Benchmark for RhGe (Pnma)

Superconducting temperature: calculated: anisotropic Eliashberg theory in PBEsol 2.4 K; r²SCAN 2.1 K; r²SCAN, by Allen and Dynes formula 2.6 K; r²SCAN, by McMillan's formula 2.5 K; isotropic Eliashberg theory in r²SCAN 2.1 K; anisotropic Eliashberg theory in r²SCAN 2.6 K | measured: 0.96 K (B31 (MnP type))
Band gap: calculated: HSE 0.00 eV; r²SCAN 0.00 eV; GGA-PBEsol 0.00 eV; DFT-LDA 0.00 eV; GGA-PBE 0.00 eV; SCAN 0.00 eV; optB88-vdW 0.00 eV; HISS 0.00 eV; vdW-DF-cx 0.00 eV; r²SCAN+SOC 0.00 eV; PBEsol+DMFT 0.00 eV; r²SCAN+rVV10 0.00 eV; rev-vdW-DF2 0.00 eV; PW91 0.00 eV | measured: 0 eV (B31 (MnP type), a metal, no gap)
Density: calculated: DFT-LDA 10.03 g/cm³; GGA-PBE 9.379 g/cm³; revTPSS 9.91 g/cm³; GGA-PBEsol 9.777 g/cm³; r²SCAN 9.65 g/cm³ | measured: 9.7 g/cm³ (experimental, not X-ray); 9.8 g/cm³
Debye temperature: calculated: r²SCAN 347 K | measured: 303 K (orthorhombic MnP-type, ceramic, calorimetric, low-temperature specific heat fit below 6 K)
Volume: calculated: HSEsol 14.47 Å³/atom; vdW-DF2 17.52 Å³/atom; vdW-DF-cx 14.92 Å³/atom; r²SCAN+rVV10 14.93 Å³/atom; PET-MAD (a learned potential that was trained on r²SCAN), at its own relaxed structure and not DFT's 15.28 Å³/atom; GGA-PBE 15.5 Å³/atom; PET-OMATPES (a learned potential that was trained on r²SCAN), at its own relaxed structure and not DFT's 15.08 Å³/atom; HSE 14.82 Å³/atom; r²SCAN 15.11 Å³/atom; BEEF-vdW 15.68 Å³/atom; optB88-vdW 15.58 Å³/atom; PBE0 14.8 Å³/atom; GGA-PBEsol 14.83 Å³/atom; DFT-LDA 14.54 Å³/atom | measured: 15.01 Å³/atom (diffraction)
Formation energy: calculated: HSE -0.746 eV/atom; rev-vdW-DF2 -0.526 eV/atom; HSE06+D3 -0.804 eV/atom; GGA-PBE -0.538 eV/atom; BEEF-vdW, with its ensemble's spread -0.5 eV/atom; DFT-LDA -0.587 eV/atom; r²SCAN -0.558 eV/atom; BLYP -0.427 eV/atom; BEEF-vdW -0.5 eV/atom; PBE0 -0.772 eV/atom; AM05 -0.591 eV/atom; SevenNet-0 (machine-learned potential) -0.576 eV/atom; vdW-DF2 -0.371 eV/atom; GGA-PBEsol -0.59 eV/atom | measured: -113.8 kJ/mol, or -0.5897 eV/atom (formation enthalpy, direct synthesis calorimetry); -110 kJ/mol, or -0.59 eV per atom (formation enthalpy, by direct synthesis calorimetry)